## AuCdGe8 (#65)
PW91 results
remark: doubtful
electronic density of states near the Fermi level (within about 0.2 eV): 0.389 states/eV per atom

## Li2TaNbO6 (#5)
HSE06@PBE results
calculated bandgap: 5.69 eV

## W2Se3S (#8), (100) in-plane biaxial strain of +3%, no out-of-plane cell relaxation
r²SCAN+rVV10 results
hole eff. mass (directional harmonic avg.): 0.724 m0
E_strained − E_unstrained: 27.51 meV per atom
⟨σ∥⟩ (tension positive): 6.969 GPa

## vanadium disulfide (#166)
rev-vdW-DF2 results
volume: 17.1 Å³ per atom

## BiTe (P-3m1)
PET-MAD-S 1.6 (machine-learned potential) results
remark: doubtful: it includes the strain energy of another functional's geometry
heat of formation: -0.23 eV atom⁻¹
lab value: formation enthalpy = -34 kJ/mol (298 K, EMF of concentration cells)

## Sr2ZrTiO6 (P4/mmm), at 2 GPa
DFT (PBEsol) results
volume: 12.9 Å³ per atom

## SiSSe (P3m1), +0.75% shear strain between [1-100] and [0001]
PBE+D3(BJ) results
mean nearest-neighbour distance: 2.371 Å
shortest bond length from Se to its first coordination sphere: 2.428 Å
distance from Se to its farthest first-shell neighbor: 2.430 Å

## Fe2Pt3PdNi2 (Pmm2)
DFT (PBEsol) results
unit cell dimension a: 3.725 Å
b lattice parameter: 3.779 Å
c-axis lattice parameter: 7.450 Å
density ρ: 14.58 g/cc
mean nearest-neighbour distance: 2.589 Å
shortest bond length from Pd to its first coordination sphere: 2.605 Å

## Al4P2AsSb (#25), uniaxially strained by +2% along [010], zero transverse strain
PBE+D3 results
E_strained − E_unstrained: 3.797 meV per atom
uniaxial normal stress (compression negative): 2.574 GPa

## NaCl-type silver chloride, +0.75% strain applied along the [110] axis
DFT (PBEsol) results
E_strained − E_unstrained: 0.053 meV per atom
uniaxial normal stress (compression negative): 0.127 GPa

## InGa2N3 (#119)
DFT (PBEsol) results
calculated bandgap: 0.66 eV

## Sr2RuNbO6 (C2/m), +1.6% biaxial strain in the (001) plane
MACE-MPA-0 (machine-learned potential) results
volume: 13.3 Å³ per atom